| crystal | space group | system | theory | remark | result | experiment |
|---|---|---|---|---|---|---|
| ZrSiN2F2 | Fdd2 | (010) surface, 4.9 Å film | PBEsol | - | ionization potential 6.28 eV | - |
| SnBiSbTe4 | - | neutral Bi-on-Sb antisite in a sheet, 28-atom cell | PBE+D3 | doubtful | E<sub>vac</sub> − E<sub>CBM</sub> 4.14 eV | - |
| Ta2NbCo8Al | C2/m | - | PBE | - | average distance d<sub>avg</sub> from Ta to the 12 nearest atoms 2.620 Å; average distance d<sub>avg</sub> from Nb to the 12 nearest atoms 2.605 Å | - |
| Ni-Cu-Al compound Ni<sub>2</sub>CuAl | Pmm2, #25 | (110) slab, 6.2-Å-thick slab | r²SCAN | - | work function 4.88 eV | - |
| Cs<sub>2</sub>I<sub>6</sub>Sn double perovskite | - | - | r²SCAN | - | V/N 46.2 A^3/atom | volume = 43.67 Å³/atom (293 K, diffraction) |
| nickel tin silicide Ni<sub>4</sub>SnSi<sub>3</sub> | Pmm2, #25 | - | r²SCAN | - | V/N 12.7 A^3/atom | - |
| Ir-Rh compound IrRh<sub>2</sub> | P-3m1, #164 | Ag on the Ir site, -1.6% (0001) biaxial strain ({111} of the parent cubic lattice), 25% Ag-doped | PBE | - | lattice parameter a 2.675 Å; c-axis length 6.770 Å; ⟨d⟩ from the doped site to its 12 NNs 2.725 Å; relative variation of the volume per atom 0.801 % | - |
| Ga2PAs | P3m1 | neutral P vacancy, 36-atom cell | PBE | doubtful | total spin moment m<sub>s</sub> of the cell 0.246 Bohr magnetons; maximum local spin moment 0.021 Bohr magnetons | - |
| BiO<sub>8</sub>Si<sub>2</sub>Ta | I-4m2, #119 | (100) slab, 10.3-Å-thick slab | PBE | - | average nearest-neighbor distance ⟨d<sub>NN</sub>⟩ 1.736 Å; geometric slab thickness excluding atomic radii 9.237 Å; minimum interatomic distance 1.605 Å | - |
| palladium nickel silicide PdNiSi<sub>2</sub> | Pmn2<sub>1</sub>, #31 | (100) slab, 6.8-Å-thick slab | PBE | - | average nearest-neighbor distance ⟨d<sub>NN</sub>⟩ 2.302 Å; geometric slab thickness excluding atomic radii 5.018 Å; minimum interatomic distance 2.227 Å | - |
| hexagonal Laves phase Fe<sub>2</sub>Ti | - | Mo on the Fe site (site 2 of 2), dopant: Mo, 4.17% | PBE | - | lattice parameter a 4.779 Å; c-axis length 7.786 Å; ⟨d⟩ from the doped site to its 6 NNs 2.452 Å; relative variation of the volume per atom 1.081 % | - |
| Gd-Y compound GdY<sub>5</sub> | Amm2, #38 | Sc on the Gd site, dopant: Sc, 16.7% | r²SCAN | - | electronic density of states near the Fermi level (within about 0.4 eV) 0.956 states/eV per atom; spin polarisation of the electronic states near the Fermi level 2.64 %; total spin moment m<sub>s</sub> of the cell 60.86 Bohr magnetons; maximum local spin moment 7.743 Bohr magnetons | - |
| AlAs<sub>3</sub>Ga<sub>3</sub>Sb | Cm, #8 | - | PBEsol | - | hole effective mass (harmonic mean over directions) 0.082 m₀; Hill shear modulus 37.84 GPa; Young's modulus E in the Hill approximation 95.26 GPa; Poisson's ratio (Voigt–Reuss–Hill average) 0.259; calculated Vickers hardness (empirical relation) 5.714 GPa | - |
| Pd2GeSi | P21 | (100) surface, 14.8 Å film | PW91 | doubtful: it includes the strain energy of another functional's geometry | surface energy 0.61 J/m² | - |
| barium silver sulfide BaAg<sub>2</sub>S<sub>2</sub> | P-3m1, #164 | - | PBE+D3 | - | E<sub>f</sub> -1.04 eV per atom | - |
| tungsten molybdenum sulfide W<sub>3</sub>MoS<sub>8</sub> | Pmm2, #25 | neutral Mo antisite on the W site (site 1 of 3), 24-atom supercell, referenced to the pure elements | rev-vdW-DF2 | doubtful: it includes the strain energy of another functional's geometry | formation enthalpy -0.24 eV | - |